{"formula": "W3MoGe2Si6", "sg": "Imm2", "case": "Zn substituting for Si (next to 2 Ge, 3 Si and 5 W), 16.7% Zn", "xc": "DFT-PBE", "unit-cell edge length a [Å]": 4.594, "length of lattice vector b [Å]": 4.592, "c [Å]": 16.25, "average distance from the impurity site to the 10 nearest atoms [Å]": 2.684, "relative change in volume per atom [%]": 1.344}
{"formula": "ordered Zr₀.₅Ti₀.₅O₂", "sg": "I4̄m2", "case": "palladium-on-titanium substitution (PdTi), 11.1% Pd", "xc": "DFT-PBE", "calculated max. energy gap near E_F [eV]": 1.373, "calculated energy gap between occupied and unoccupied states [eV]": 1.373, "observed": "undoped Zr0.5Ti0.5O2 (alloy, Pbcn): band gap = 3.65 eV (diffuse reflectance at room temperature)"}
{"formula": "InGaAl2O6", "sg": "Cm", "xc": "DFT-PBEsol", "electron band mass [m0]": 0.28}
{"formula": "Co₃Mn", "sg": "R3̄m", "xc": "MEAM (force field)", "volume per atom [Å³/atom]": 11.2}
{"formula": "L10 NiZn", "sg": "P4/mmm", "xc": "DFT-PBE", "unit-cell edge length a [Å]": 2.711, "c [Å]": 3.278, "mass per unit volume [g/cm3]": 8.549, "average nearest-neighbour interatomic distance [Å]": 2.522, "min. internuclear distance [Å]": 2.522, "observed": "a = 2.76, c = 3.22 Å (L1_0, small primitive tetragonal cell)"}
{"formula": "ordered WS₁.₅Se₀.₅", "sg": "C2/m", "case": "freestanding sheet, 2 layers", "xc": "PBE+D3(BJ)", "CBM depth below vacuum [eV]": 4.09}
{"formula": "AgGaBr4", "sg": "Cmcm", "xc": "DFT (LDA)", "volume per atom [Å³/atom]": 30.7}
{"formula": "ordered InSe₀.₅S₀.₅", "sg": "P6̄m2", "case": "zinc-on-indium substitution (ZnIn) (next to 1 In and 3 S), 6.25% Zn", "xc": "r²SCAN+D3(BJ)", "remark": "doubtful: the moment doesn't fit the electron count, so bands are partly filled on this k-mesh", "net spin magnetization integrated over the cell [μB]": 0.555, "largest single-site spin moment (m_max) [μB]": 0.034}
{"formula": "(112̄0) BaHgO₂ surface", "sg": "R3̄m", "case": "4.2 Å film", "xc": "DFT-PBE", "E_vac − E_VBM [eV]": 4.61}
{"formula": "MoSSe", "case": "freestanding sheet, under +1% of biaxial strain in its plane", "xc": "DFT-PBEsol", "remark": "doubtful", "CBM depth below vacuum [eV]": 3.76}
{"formula": "(100) Hg₂In surface", "sg": "I4/mmm", "case": "5.5 Å film", "xc": "PBE+D3", "work function [eV]": 3.73}
{"formula": "(010) AgCa surface", "sg": "Cmcm", "case": "22.8 Å film", "xc": "DFT-PBE", "remark": "doubtful", "surface energy [J m⁻²]": 0.57}
{"formula": "CIn₂S", "sg": "R3m", "xc": "DFT-PBE", "Hill-averaged shear modulus G_H [GPa]": 28.55, "Hill Young's modulus E_H [GPa]": 74.70, "elastic stiffness c11 [GPa]": 126.0, "elastic stiffness c12 [GPa]": 55.49, "elastic stiffness c13 [GPa]": 29.14, "elastic stiffness c33 [GPa]": 110.3}
{"formula": "Ga₂InP₃", "sg": "P2₁", "case": "neutral indium monovacancy (VIn), 24-atom cell", "xc": "DFT-r2SCAN", "remark": "doubtful: the moment doesn't fit the electron count, so bands are partly filled on this k-mesh", "calculated max. energy gap near E_F [eV]": 0.958, "calculated energy gap between occupied and unoccupied states [eV]": 0.000}
{"formula": "10H-PbI2", "sg": "P3m1", "case": "sheet, 2 layers", "xc": "rev-vdW-DF2", "calculated E_g [eV]": 2.38, "observed": "PbI2 (R-3m): band gap = 2.98 eV (film, 1 layer, scanning tunnelling spectroscopy)"}
{"formula": "Al₆CoRu₃", "sg": "P3m1", "xc": "DFT-PBEsol", "unit-cell edge length a [Å]": 4.128, "c [Å]": 10.03}
{"formula": "MoTe2", "sg": "P21/m", "case": "sheet, 2 layers", "xc": "PBE+D3(BJ)", "cleavage energy [J m⁻²]": 0.62}
{"formula": "NbSiAs", "sg": "P4/nmm", "case": "(100) surface, 7.0 Å film", "xc": "PET-MAD-S 1.6 (machine-learned potential)", "surface energy [J m⁻²]": 2.00}
{"formula": "(100) ordered Ga₀.₂Al₀.₈As surface", "sg": "Imm2", "case": "6.0 Å film", "xc": "DFT-PBEsol", "surface energy [J m⁻²]": 0.84}
{"formula": "CdGeO₃", "sg": "R3̄c", "case": "silicon-on-germanium substitution (SiGe), 1 in 8", "xc": "DFT-r2SCAN", "substitution energy [eV]": -2.60}
{"formula": "(101̄0) CoCuSn₂ surface", "sg": "P3̄m1", "case": "3.4 Å film", "xc": "DFT-PBE", "remark": "doubtful: it includes the strain energy of another functional's geometry", "surface energy [J m⁻²]": 0.99}
{"formula": "ordered W₀.₅Mo₀.₅N", "sg": "P3m1", "case": "neutral molybdenum monovacancy (VMo) (site 2 of 2), 32-atom cell", "xc": "DFT-PBE", "electronic DOS in a window of about ±0.4 eV centered on the Fermi energy [states/eV per atom]": 0.370}
{"formula": "Al₂La", "sg": "I4₁/amd", "xc": "DFT (LDA)", "calculated E_g [eV]": 0.00, "observed": "Al2La (Fd-3m): band gap = 0 eV (a metal, no gap)"}
{"formula": "AlBN₂", "case": "freestanding sheet", "xc": "DFT-HSE06", "calculated E_g [eV]": 4.52}
{"formula": "AlBGaP₃", "sg": "Imm2", "xc": "SevenNet-l3i5+D3(BJ) (machine-learned potential)", "E_f [eV per atom]": -0.36}
{"formula": "ordered Sn₀.₂₅Ge₀.₆₂₅Si₀.₁₂₅", "sg": "R3m", "xc": "SCAN", "remark": "doubtful", "electronic DOS in a window of about ±0.4 eV centered on the Fermi energy [states/eV per atom]": 0.121}
{"formula": "FeInO₃", "sg": "R32", "case": "cobalt-on-iron substitution (CoFe), 1 in 8", "xc": "DFT-PBE", "net spin magnetization integrated over the cell [μB]": 1, "largest single-site spin moment (m_max) [μB]": 3.807}
{"formula": "(001) CuS₃Ta surface", "sg": "Pnma", "case": "5.8 Å film", "xc": "DFT-HSE06", "calculated E_g [eV]": 1.29, "observed": "CuS3Ta (Pnma): optical gap = 1.0 eV (roughly, at an unstated temperature, by diffuse reflectance, on a powder)"}
{"formula": "(100) Cl₅Li₂Lu surface", "sg": "I4/m", "case": "8.1 Å film", "xc": "DFT-PBE", "remark": "doubtful: it includes the strain energy of another functional's geometry", "surface energy [J m⁻²]": 0.31}
{"formula": "AsIn", "case": "thin film exposing the (110) face, about 11 Å thick", "xc": "DFT-r2SCAN", "CBM depth below vacuum [eV]": 4.09}
{"formula": "ordered Ge₀.₇₅Si₀.₂₅O₂", "sg": "Immm", "case": "neutral oxygen monovacancy (VO) (site 1 of 3), 36-atom cell, from the pure elements", "xc": "SevenNet-0 (machine-learned potential)", "defect formation energy [eV]": 4.70}
{"formula": "L12 Fe₃Ni", "sg": "Pm3̄m", "case": "neutral nickel monovacancy (VNi), 32-atom cell", "xc": "DFT-PBEsol", "avg. 1NN radial relaxation around the defect (+ outward, − inward) [Å]": -0.082, "maximum change in position of a host atom [Å]": 0.082}